How well do first-principles methods describe C2H2BNF4 (P21)?

Volume
- calculated, r2SCAN+rVV10: 10.58 Å³/atom
- measured: 11.65 Å³/atom (173 K, diffraction)